Calculated properties

crystal & symmetry & system & method & remark & result & measured \\
\hline
La2ZnPdO6 & R-3, rhombohedral & - & r2SCAN+rVV10 & - & electron effective mass 1.42 electron masses & - \\
AlBNP & Pmm2, orthorhombic & -3% (010) biaxial strain & DFT-HSE06 & doubtful & energy relative to the unstrained cell 15.76 meV/atom & - \\
Sr2PtZnN & P4/mmm, tetragonal & keeping the Sr2NiZnN lattice & DFT-HSE06 & doubtful & density of states within about 0.2 eV of the Fermi level 0.505 states/eV per atom & - \\
Sc2BiSe & R-3m, rhombohedral & - & RPA@r2SCAN & doubtful: it includes the strain energy of another functional's geometry & formation energy -1.2 eV per atom & - \\
GaSbAs2 & R-3m, rhombohedral & keeping the GaAlAs2 lattice & DFT-HSE06 & - & calculated band gap 0.0 eV & - \\
Si4GeSn3 & R3m & +1% biaxial strain in the (0001) plane & DFT-PBEsol & without LO-TO splitting & highest zone-center phonon 442 cm⁻¹ & - \\
SrNi2As2 & I4/mmm, tetragonal & - & WC & doubtful: it includes the strain energy of another functional's geometry & formation energy -0.7 eV per atom & - \\
SrGeF & R-3m, rhombohedral & - & DFT-r2SCAN & without LO-TO splitting & highest zone-center phonon 281 cm⁻¹ & - \\
LuBrI2 & P21/m, monoclinic & - & rVV10 & - & volume 36 Å³ per atom & - \\
WCu3 & Pm-3m, cubic & - & DFT-PBEsol & - & lowest optical phonon at the zone centre (negative if imaginary) 121.7 cm⁻¹ & - \\
Sc2GaN3 & I4/mmm, tetragonal & at p = 6 GPa & PET-OMat-S (machine-learned potential) & - & volume 11 Å³ per atom & - \\
NiSi2 & Cmce, orthorhombic & - & DFT-HSE06 & - & volume 13 Å³ per atom & NiSi2 (Fm-3m): volume 13.17 Å³/atom (diffraction) \\
Mg2AuAlTe4 & I-42m, tetragonal & - & DFT-HSE06 & - & calculated smallest direct gap 2.039 eV & - \\
ordered Cs1.5Rb0.5S & P-4m2, tetragonal & at p = 0.5 GPa & r2SCAN+D3(BJ)-ATM & - & static dielectric constant 6 & - \\
GaAlN2 & P-4m2 & -0.8% biaxial strain in the (001) plane & WC & - & calculated band gap 2.9 eV & - \\
Y3Sc2In2N7 & I4/mmm & - & v2-sregTM & - & electron effective mass 0.23 electron masses & - \\